First-principles data

Q: What does DFT (PBE) give for Al3NPAs [P3m1] (remark: doubtful)?
A: The elastic stiffness coefficient c44 is 39.35 GPa, the Voigt-Reuss-Hill Poisson ratio ν_VRH is 0.329, the hardness (Vickers, empirical estimate) is 5.199 GPa, the polycrystalline longitudinal sound velocity is 6.612 km/s, the transverse wave speed cT in a polycrystalline solid is 3.337 km/s and the Debye characteristic temperature from elastic data is 425.2 K.

Q: What does EAM (force field) give for Ag5Pd3 [I4/mmm]?
A: The elastic stiffness coefficient c44 is 56.24 GPa.

Q: What does PET-OMAD-S (machine-learned potential) give for TiNbCSi [R3m]?
A: The elastic stiffness coefficient c44 is 41.20 GPa, the Voigt-Reuss-Hill Poisson ratio ν_VRH is 0.340, the polycrystalline longitudinal sound velocity is 6.710 km/s, the transverse wave speed cT in a polycrystalline solid is 3.305 km/s and the Debye characteristic temperature from elastic data is 466.7 K.

Q: What does SevenNet-l3i5 (machine-learned potential) give for Sr2MnFeO6 [P4/mmm]?
A: The elastic stiffness coefficient c44 is 76.84 GPa, the Voigt-Reuss-Hill Poisson ratio ν_VRH is 0.257, the polycrystalline longitudinal sound velocity is 6.040 km/s, the transverse wave speed cT in a polycrystalline solid is 3.452 km/s and the Debye characteristic temperature from elastic data is 500.1 K.

Q: What does SevenNet-l3i5 (machine-learned potential) give for Zr5AlSiC3 [R3m]?
A: The elastic stiffness coefficient c44 is 90.90 GPa, the Voigt-Reuss-Hill Poisson ratio ν_VRH is 0.261, the polycrystalline longitudinal sound velocity is 6.729 km/s, the transverse wave speed cT in a polycrystalline solid is 3.826 km/s and the Debye characteristic temperature from elastic data is 500.4 K.

Q: What does SevenNet-0 (machine-learned potential) give for copper(I) aluminate [P3m1]?
A: The elastic stiffness coefficient c44 is 13.33 GPa.

Task: estimate the PET-MAD-S 1.6 (machine-learned potential) result for SnCuPF [P4/mmm].
Answer: elastic stiffness coefficient c44 18.78 GPa, Voigt-Reuss-Hill Poisson ratio ν_VRH 0.292, polycrystalline longitudinal sound velocity 4.643 km/s, transverse wave speed cT in a polycrystalline solid 2.518 km/s and Debye characteristic temperature from elastic data 322.9 K

Q: What does Stillinger-Weber (force field) give for Cd5S2Se2Te [I-4m2]?
A: The elastic stiffness coefficient c44 is 35.46 GPa, the Voigt-Reuss-Hill Poisson ratio ν_VRH is 0.260, the polycrystalline longitudinal sound velocity is 4.139 km/s, the transverse wave speed cT in a polycrystalline solid is 2.359 km/s and the Debye characteristic temperature from elastic data is 258.2 K.

Q: What does PET-MAD-S 1.6 (machine-learned potential) give for wurtzite gallium antimonide?
A: The elastic stiffness coefficient c44 is 26.66 GPa, the Voigt-Reuss-Hill Poisson ratio ν_VRH is 0.235, the hardness (Vickers, empirical estimate) is 4.790 GPa, the polycrystalline longitudinal sound velocity is 4.082 km/s, the transverse wave speed cT in a polycrystalline solid is 2.402 km/s and the Debye characteristic temperature from elastic data is 258.2 K.
Experiment gives GaSb (F-43m) a Poisson's ratio of 0.248 (isotropic average of measured elastic constants), a microindentation hardness of 4.48 GPa, a longitudinal speed of sound of 4.26 km/s (298 K) and a transverse speed of sound of 2.52 km/s. Experiment gives GaSb (zincblende, F-43m) a Debye temperature of 266 K (300 K).

Q: What does DFT (PBE) give for SnCu [P4/mmm]?
A: The elastic stiffness coefficient c44 is -1.74 GPa.

Task: estimate the PET-OMat-S (machine-learned potential) result for WNi [P4/mmm].
Answer: elastic stiffness coefficient c44 147.9 GPa, Voigt-Reuss-Hill Poisson ratio ν_VRH 0.335, polycrystalline longitudinal sound velocity 4.898 km/s, transverse wave speed cT in a polycrystalline solid 2.438 km/s and Debye characteristic temperature from elastic data 343.2 K

Task: estimate the DFT (PBE) result for rock-salt zinc telluride [Fm-3m].
Answer: elastic stiffness coefficient c44 17.21 GPa, Voigt-Reuss-Hill Poisson ratio ν_VRH 0.334, polycrystalline longitudinal sound velocity 3.509 km/s, transverse wave speed cT in a polycrystalline solid 1.751 km/s and Debye characteristic temperature from elastic data 203.3 K
In experiments on ZnTe (F-43m), the Poisson's ratio is 0.31 and the longitudinal speed of sound is 3.8 km/s (298 K). In experiments on ZnTe (sphalerite, F-43m), the Debye temperature is 226 K (0 K).

Task: estimate the MACE-MPA-0 (machine-learned potential) result for Cs3PtO2 [P42/mnm].
Answer: elastic stiffness coefficient c44 3.39 GPa

Task: estimate the PET-OMat-S (machine-learned potential) result for ordered In0.5Sc0.5N [R3m].
Answer: elastic stiffness coefficient c44 43.01 GPa, Voigt-Reuss-Hill Poisson ratio ν_VRH 0.332, polycrystalline longitudinal sound velocity 6.175 km/s, transverse wave speed cT in a polycrystalline solid 3.099 km/s and Debye characteristic temperature from elastic data 416.3 K

Task: estimate the PET-OMAD-S (machine-learned potential) result for Al3PAs2 [P3m1].
Answer: elastic stiffness coefficient c44 32.78 GPa, Voigt-Reuss-Hill Poisson ratio ν_VRH 0.279, hardness (Vickers, empirical estimate) 5.653 GPa, polycrystalline longitudinal sound velocity 6.095 km/s, transverse wave speed cT in a polycrystalline solid 3.375 km/s and Debye characteristic temperature from elastic data 399.3 K

Q: What does MACE-MPA-0 (machine-learned potential) give for wurtzite aluminum arsenide [P63mc] (keeping the GaAs lattice)?
A: The elastic stiffness coefficient c44 is 29.26 GPa.

Task: estimate the SevenNet-l3i5 (machine-learned potential) result for Ba2AlSbO6 [P4/mmm].
Answer: elastic stiffness coefficient c44 116.6 GPa, Voigt-Reuss-Hill Poisson ratio ν_VRH 0.210, polycrystalline longitudinal sound velocity 6.441 km/s, transverse wave speed cT in a polycrystalline solid 3.903 km/s and Debye characteristic temperature from elastic data 542.1 K

Q: What does DFT (PBE) give for fluorite-type cobalt disilicide [Fm-3m]?
A: The elastic stiffness coefficient c44 is 85.09 GPa, the Voigt-Reuss-Hill Poisson ratio ν_VRH is 0.339, the polycrystalline longitudinal sound velocity is 7.331 km/s, the transverse wave speed cT in a polycrystalline solid is 3.621 km/s and the Debye characteristic temperature from elastic data is 515.8 K.
Measurements on it find a C44 of 84 GPa (single crystal, 298 K, ultrasonic) and a Debye temperature of 510 K.

Task: estimate the PET-MAD-S 1.6 (machine-learned potential) result for LiPb [P4/mmm].
Answer: elastic stiffness coefficient c44 11.33 GPa, Voigt-Reuss-Hill Poisson ratio ν_VRH 0.368, polycrystalline longitudinal sound velocity 2.484 km/s, transverse wave speed cT in a polycrystalline solid 1.136 km/s and Debye characteristic temperature from elastic data 135.5 K

Q: What does MACE-MPA-0 (machine-learned potential) give for CoZnO2 [P-6m2]?
A: The elastic stiffness coefficient c44 is 51.70 GPa, the Voigt-Reuss-Hill Poisson ratio ν_VRH is 0.352, the polycrystalline longitudinal sound velocity is 5.563 km/s, the transverse wave speed cT in a polycrystalline solid is 2.659 km/s and the Debye characteristic temperature from elastic data is 390.9 K.

Q: What does PET-OMat-S (machine-learned potential) give for Ru4GeSi3 [R3]?
A: The elastic stiffness coefficient c44 is 74.35 GPa, the Voigt-Reuss-Hill Poisson ratio ν_VRH is 0.308, the polycrystalline longitudinal sound velocity is 5.889 km/s, the transverse wave speed cT in a polycrystalline solid is 3.104 km/s and the Debye characteristic temperature from elastic data is 432.8 K.

Task: estimate the GFN1-xTB (tight binding) result for IrCo4Si10 [I4/mmm].
Answer: elastic stiffness coefficient c44 51.33 GPa

Task: estimate the MACE-MPA-0 (machine-learned potential) result for Fe2Au3 [I4/mmm].
Answer: elastic stiffness coefficient c44 53.16 GPa

Q: What does PET-OMAD-S (machine-learned potential) give for In2GaSb3 [P3m1]?
A: The elastic stiffness coefficient c44 is 19.74 GPa.